Sn3As4 (P-43m), negative charge carriers (e⁻) by r²SCAN+SOC (remark: The undoped crystal's own electrons and holes change the coefficient by 10 μV/K or more up to 10¹⁸ per cm³ at 900 K, and the second set's often at heavier doping and lower temperature too. Those values hang on the gap, and on giving electrons and holes the same relaxation time. r2SCAN usually makes a gap too narrow. HSE06 gives these bands a gap of 1.09 eV) → (S²σ/τ)_max at T = 300 K subject to abs(S) ≥ 100 μV/K 7.6 ×10¹⁰ W/(m K² s), (S²σ/τ)_max at T = 600 K subject to abs(S) ≥ 100 μV/K 31 ×10¹⁰ W/(m K² s)
AgSnTeO6 (C2/c) by r2SCAN meta-GGA → specific isochoric heat capacity c_v at T = 298 K 0.373 J/(g K)
MnAl2TeO8 (Cmmm) by r²SCAN+U → single-axis rms displacement u_rms (Mn, 298 K) 0.049 Å, single-axis rms displacement u_rms (Al, 298 K) 0.058 Å, single-axis rms displacement u_rms (Te, 298 K) 0.044 Å, single-axis rms displacement u_rms (O, 298 K) 0.064 Å
BaLaAuTeSe2 (Cmcm) by r²SCAN+rVV10 (remark: without LO-TO splitting) → ω_max(Γ) 167 cm⁻¹
SmCoGe2 (Cmcm) by r2SCAN meta-GGA → single-axis rms displacement u_rms (Sm, 0 K) 0.034 Å, single-axis rms displacement u_rms (Co, 0 K) 0.042 Å, single-axis rms displacement u_rms (Ge, 0 K) 0.041 Å
La2MoSiO8 (P21/c) by r2SCAN meta-GGA → single-axis rms displacement u_rms (La, 298 K) 0.078 Å, single-axis rms displacement u_rms (Mo, 298 K) 0.079 Å, single-axis rms displacement u_rms (Si, 298 K) 0.070 Å, single-axis rms displacement u_rms (O, 298 K) 0.100 Å
FeSc(AsO4)2 (I-4m2) by r²SCAN+U and HSE06 → wavenumber of the highest-lying longitudinal polar phonon 962 cm⁻¹
SnP2Se3S3 (R3) by r²SCAN+rVV10 → tin phonon band centre 125 cm⁻¹, phosphorus phonon band centre 388 cm⁻¹, selenium phonon band centre 138 cm⁻¹, sulfur phonon band centre 238 cm⁻¹
gamma-tellurium dioxide by r2SCAN meta-GGA → phonon cutoff frequency 818 cm⁻¹, highest zone-center longitudinal optical phonon frequency 818 cm⁻¹, centroid of the phonon DOS 332 cm⁻¹, Debye temperature Θ_D based on the mean phonon frequency ⟨ω⟩ 637 K, largest gap in the vibrational density of states (VDOS) 68 cm⁻¹, phonon zero-point energy E_ZP 61.8 meV atom⁻¹; vs experiment: TeO2 (tetragonal): Debye temperature = 232 K (single crystal, calorimetric, low-temperature limit, from 0.06-0.28 K heat capacity, relaxation calorimetry)
ReTe2Cl12 (P-1) by r²SCAN+rVV10 → vibrational Helmholtz energy A_vib at 50 K 30 meV atom⁻¹, vibrational Helmholtz energy A_vib at 100 K 24 meV atom⁻¹, vibrational Helmholtz energy A_vib at 200 K 2 meV atom⁻¹, vibrational Helmholtz energy A_vib at 298 K -32 meV atom⁻¹, vibrational Helmholtz energy A_vib at 600 K -177 meV atom⁻¹, vibrational Helmholtz energy A_vib at 1000 K -428 meV atom⁻¹
α-arsenic triselenide, As 3d, reference: arsenic, in space group 166 by r2SCAN meta-GGA → VBM-referenced binding energy (BE) 41.58 eV, core-level binding energy shift -0.12 eV, initial-state core-level shift -0.55 eV, final-state relaxation component of ΔBE 0.43 eV
ordered Hg0.5Zn0.5S (P-4m2) by r2SCAN meta-GGA → vibrational Helmholtz energy A_vib at 50 K 32 meV atom⁻¹, vibrational Helmholtz energy A_vib at 100 K 26 meV atom⁻¹, vibrational Helmholtz energy A_vib at 200 K 3 meV atom⁻¹, vibrational Helmholtz energy A_vib at 298 K -30 meV atom⁻¹, vibrational Helmholtz energy A_vib at 600 K -173 meV atom⁻¹, vibrational Helmholtz energy A_vib at 1000 K -423 meV atom⁻¹
BaAg2GeSeS3 (P1) by r²SCAN+rVV10 → specific isochoric heat capacity c_v at T = 298 K 0.310 J/(g K)
ZnSnAsP (Cc), p-type carriers by HSE06+SOC → (S²σ/τ)_max at T = 300 K subject to abs(S) ≥ 100 μV/K 7.5 ×10¹⁰ W/(m K² s), (S²σ/τ)_max at T = 600 K subject to abs(S) ≥ 100 μV/K 32 ×10¹⁰ W/(m K² s)
Ca2SnO2S2 (C2/m), p-type carriers by r²SCAN+SOC → Seebeck coefficient α for a doping density of 1e+18/cm³ at 900 K 804 μV/K, Seebeck coefficient α for a doping density of 1e+19/cm³ at 900 K 605 μV/K, Seebeck coefficient α for a doping density of 1e+20/cm³ at 900 K 408 μV/K, Seebeck coefficient α for a doping density of 1e+21/cm³ at 900 K 218 μV/K
Hf2ZrC2 (R-3m) by r2SCAN meta-GGA → enthalpy of formation -0.87 eV atom⁻¹
AgIn5Se4S4 (P-42m) by r²SCAN+SOC (remark: The undoped crystal's own electrons and holes change the coefficient by 10 μV/K or more up to 10¹⁸ per cm³ at 600 K and up to 10¹⁹ at 900 K, and the second set's often at heavier doping and lower temperature too. Those values, of which some even have their sign reversed, hang on the gap, and on giving electrons and holes the same relaxation time. r2SCAN usually makes a gap too narrow. HSE06 gives these bands a gap of 1.21 eV) → equilibrium electron-hole pair density of the undoped crystal at 600 K 7.9e+16 per cm³, equilibrium electron-hole pair density of the undoped crystal at 900 K 1.2e+18 per cm³
LiGeBO4 (I-4) by r2SCAN meta-GGA → average on-site harmonic force constant for lithium 67 N/m, average on-site harmonic force constant for germanium 606 N/m, average on-site harmonic force constant for boron 492 N/m, average on-site harmonic force constant for oxygen 346 N/m
YI3 (yttrium iodide) (R-3) by r²SCAN and r²SCAN+rVV10 → clamped-ion dielectric permittivity ε(∞) 4.14, lattice contribution to the static dielectric constant 2.62, refractive index 2.03, Δn 0.104, below-bandgap Fresnel reflectance 0.116, electronic contribution to the polarizability 20.6 Å³ per formula unit
Ta2PdS6 (C2/m) by HSE06+SOC → equilibrium electron-hole pair density of the undoped crystal at 300 K 9.8e+16 per cm³, equilibrium electron-hole pair density of the undoped crystal at 600 K 5.5e+18 per cm³, equilibrium electron-hole pair density of the undoped crystal at 900 K 2.5e+19 per cm³
ScRh3C (Pm-3m) by r2SCAN meta-GGA (remark: may be too low, without LO-TO splitting) → phonon cutoff frequency 680 cm⁻¹
PrAlH6 (R-3m), p-type carriers by HSE06 hybrid DFT → maximum PF/τ at 300 K 23 ×10¹⁰ W/(m K² s), maximum PF/τ at 600 K 75 ×10¹⁰ W/(m K² s), maximum PF/τ at 900 K 130 ×10¹⁰ W/(m K² s)
Sr6CaZr(BO3)6 (R-3) by r2SCAN meta-GGA → wavenumber of the highest-lying longitudinal polar phonon 1380 cm⁻¹
ZnScCrO4 (Imma), at 600 K by r²SCAN+U → lattice contribution to the thermal conductivity parallel to a 11 W/(m·K), lattice thermal conductivity along the b axis 10 W/(m·K), c-axis phonon thermal conductivity k_ph 10 W/(m·K)
CaY3Ti4O12 (P1) by r²SCAN+U and HSE06 → frequency of the strongest IR mode 343 cm⁻¹, I_IR of the strongest band 2244 km/mol, sum of infrared (IR) band intensities 23082 km/mol, wavenumber of the highest-lying longitudinal polar phonon 722 cm⁻¹
LiPrO2 (P21/c) by HSE06 hybrid DFT → clamped-ion dielectric permittivity ε(∞) 3.91, refractive index 1.98, Δn 0.028, below-bandgap Fresnel reflectance 0.108, electronic contribution to the polarizability 5.98 Å³ per formula unit
ZnMnTeSe (R3m), T = 300 K by r²SCAN+rVV10 → a-axis lattice thermal conductivity of a single 100 nm grain 5.6 W/(m·K), lattice contribution to the thermal conductivity along b within one grain of size 100 nm 5.6 W/(m·K), lattice thermal conductivity along the c axis within a single 100 nm grain 3.9 W/(m·K)
Ca(N3)2·2H2O (P21/c) by r²SCAN+rVV10 → specific isochoric heat capacity c_v at T = 298 K 1.11 J/(g K)
RuTe2 (Pa-3), electrons by HSE06+SOC → Seebeck coefficient α for a doping density of 1e+18/cm³ at 300 K -335 μV/K, Seebeck coefficient α for a doping density of 1e+19/cm³ at 300 K -153 μV/K, Seebeck coefficient α for a doping density of 1e+20/cm³ at 300 K -44 μV/K
Cu2AlBSe4 (I-4), holes by r²SCAN+SOC → Seebeck coefficient α for a doping density of 1e+18/cm³ at 300 K 503 μV/K, Seebeck coefficient α for a doping density of 1e+19/cm³ at 300 K 314 μV/K, Seebeck coefficient α for a doping density of 1e+20/cm³ at 300 K 166 μV/K, Seebeck coefficient α for a doping density of 1e+21/cm³ at 300 K 80 μV/K
COS (R3m) by r²SCAN and r²SCAN+rVV10 → clamped-ion dielectric permittivity ε(∞) 2.53, lattice contribution to the static dielectric constant 0.19, refractive index 1.59, Δn 0.366, below-bandgap Fresnel reflectance 0.052, electronic contribution to the polarizability 4.91 Å³ per formula unit; vs experiment: COS (R3m): refractive index = 1.574 (film, at 670 nm, 50 K, two-angle laser interferometry)
ordered Na0.5Li1.5Si3 (Pnma) by HSE06+SOC → thermoelectric power of the undoped crystal parallel to the a axis at 300 K 616 μV/K, thermoelectric power of the undoped crystal parallel to the a axis at 600 K 302 μV/K, thermoelectric power of the undoped crystal parallel to the a axis at 900 K 208 μV/K, b-axis Seebeck coefficient α_b (undoped, T = 300 K) -512 μV/K, b-axis Seebeck coefficient α_b (undoped, T = 600 K) -307 μV/K, b-axis Seebeck coefficient α_b (undoped, T = 900 K) -240 μV/K